Compound & Space group & System & Functional & Volume per atom [A^3/atom] & experiment \\
\hline
4H-SiC & P63mc & at 10 GPa & PET-MAD-S 1.6 (machine-learned potential) & 9.9 & SiC (R3m) at ambient pressure: volume 10.33 Å³/atom (diffraction) \\
NiVSi & F$\bar{4}$3m, cubic & - & MACE-MPA-0 (machine-learned potential) & 13.7 & - \\
Pb2TeS & P4/mmm & at 1 GPa & PET-OMat-S (machine-learned potential) & 30.9 & - \\
NbAg & P4/nmm & -0.5% biaxial strain in the (001) plane & GGA-PBEsol & 17.3 & - \\
TaHfCN & P4/mmm, tetragonal & - & GGA-PBEsol & 11.2 & - \\
MgSn5O6 & Cm & at 10 GPa & r2SCAN+D3(BJ) & 14.4 & - \\
Sn & Pm-3m & - & GGA-PBEsol & 27.9 & Sn (I41/amd): volume 27.06 Å³/atom (298 K, diffraction) \\
cubic CoLaO$_{3}$ & - & - & PET-OMat-S (machine-learned potential) & 11.3 & volume 11.15 Å³/atom (diffraction) \\
hcp Mg & - & - & GGA-PBEsol & 22.5 & volume 23.79 Å³/atom (diffraction) \\
AgCo$_{6}$ & P$\bar{3}$m1, trigonal & - & EAM (force field) & 12.1 & - \\
Cd5STe4 & R3m & - & LDA & 31.6 & - \\
Ga2Al2PAs3 & Cm & -2% uniaxial strain along [100] & r²SCAN & 21.9 & - \\
shandite-type Sn$_{2}$Co$_{3}$S$_{2}$ & - & ε$_{biax}$ = -3% in the (11$\bar{2}$0) plane & GGA-PBEsol & 14.5 & unstrained Sn2Co3S2 (R-3m): volume 15.54 Å³/atom (diffraction) \\
MgZrO3 & R3c & - & SevenNet-0 (machine-learned potential) & 11.9 & - \\
Cd$_{2}$AsCl & P3m1, trigonal & - & SevenNet-0 (machine-learned potential) & 31.2 & - \\
AgLaO$_{2}$ & P$\bar{6}$m2, hexagonal & - & SevenNet-0 (machine-learned potential) & 18.6 & - \\
MoHfB$_{4}$ & Pmmm, orthorhombic & - & MACE-MPA-0 (machine-learned potential) & 9.4 & - \\
NbBa$_{2}$InO$_{6}$ & P4/mmm, tetragonal & - & MACE-MPA-0 (machine-learned potential) & 15.0 & - \\
Ru4GeSi3 & R3 & - & revPBE & 13.9 & - \\
PdFe & R-3m & - & GGA-PBEsol & 13.2 & - \\
PbHg5S6 & Pm & - & SevenNet-l3i5+D3(BJ) (machine-learned potential) & 26.3 & - \\
NbW3Se8 & Pmm2 & -3% uniaxial strain along [100] & r2SCAN+D3(BJ) & 20.4 & - \\
GeSb$_{2}$Te$_{4}$ & I$\bar{4}$m2, tetragonal & - & GGA-PBEsol & 30.7 & - \\
NiLiPtFe & Pmmm, orthorhombic & - & GGA-PBE & 12.6 & - \\